First-principles data

Q: What does DFT-PBE give for TaSiC2 in P-4m2?
A: The density of states within about 0.2 eV of the Fermi level is 0.527 states/eV per atom and the mean Fermi velocity is 4.033 10⁵ m/s.

As measured, Ta2Ni (I4/mcm) has a volume of 15.69 Å³/atom (diffraction).
Q: What does DFT-r2SCAN give for CuAl2-type Ta2Ni in I4/mcm?
A: The volume is 15.5 Å³/atom.

In the lab, SrF2 (Fm-3m) shows a shear modulus of 35 GPa, a Young's modulus of 90 GPa, a C11 of 124.8 GPa (298 K, ultrasonic pulse superposition), a C12 of 44.6 GPa (at room temperature, on a single crystal) and a C44 of 31.28 GPa (fluorite, single crystal, 300 K, ultrasonic).
Q: What does optB88-vdW give for cubic SrF2?
A: The shear modulus (Hill average) is 34.06 GPa, the Young's modulus (Hill average) is 88.39 GPa, the elastic constant C11 is 126.3 GPa, the elastic constant C12 is 46.05 GPa and the elastic constant C44 is 30.51 GPa.

Q: What does DFT-r2SCAN give for Ga2AlNAs2 in I-4m2?
A: The volume is 18.4 Å³/atom.

Task: estimate the MEAM (force field) result for B2 PdCu in Pm-3m (remark: without LO-TO splitting).
Answer: highest zone-center phonon frequency 176 cm-1

Experimentally, ZrC (Fm-3m) at ambient pressure has a volume of 12.98 Å³/atom (298 K, diffraction).
Q: What does DFT-r2SCAN give for rock-salt ZrC in Fm-3m (at 1.5 GPa)?
A: The volume is 13.0 Å³/atom.

Experimentally, MgB2 (P6/mmm) has a resistivity of 10 μΩ cm (AlB2 type, 300 K, clean sample), a resistivity of 8 μΩ cm (AlB2 type, 273 K) and an electron–phonon coupling constant of 0.89 (polycrystal, 87.7% dense, by McMillan's formula, McMillan formula with Tc = 39 K).
Q: What does DFT-PBEsol give for hexagonal MgB2 (remark: doubtful)?
A: The resistivity from phonons at 300 K (in the basal plane) is 6.007 μΩ cm, the resistivity from phonons at 300 K (along c) is 5.663 μΩ cm and the electron-phonon coupling constant λ is 0.599.

Task: estimate the DFT-PBEsol result for tetragonal PdO in P4_2/mmc.
Answer: elastic constant C44 27.41 GPa, Poisson's ratio (Hill average) 0.409, longitudinal speed of sound in a polycrystal 5.290 km/s, transverse speed of sound in a polycrystal 2.077 km/s and elastic Debye temperature 303.7 K

Task: estimate the DFT-PBEsol result for HfTi3N4 in Pm-3m.
Answer: volume 9.9 Å³/atom

Task: estimate the DFT-PBEsol result for RuTaAl2 in I4/mmm.
Answer: resistivity times mean free path, ρλ (mean over directions) 7.088 10⁻¹⁶ Ω m², resistivity times mean free path, ρλ (in the basal plane) 7.316 10⁻¹⁶ Ω m², resistivity times mean free path, ρλ (along c) 6.670 10⁻¹⁶ Ω m², Poisson's ratio (Hill average) 0.368, longitudinal speed of sound in a polycrystal 5.232 km/s and transverse speed of sound in a polycrystal 2.393 km/s

Measurements on MgZnO2 (alloy, P63mc) find a band gap of 4.5 eV (film).
Q: What does HSE06@PBE give for MgZnO2 in P4/mmm (shear strain of +1.5% between the [001] and [100] directions)?
A: The theoretical smallest direct gap is 4.525 eV.

As measured, HgS (F-43m) has a volume of 25.05 Å³/atom (diffraction).
Q: What does DFT-PBEsol give for metacinnabar (HgS)?
A: The volume is 25.5 Å³/atom.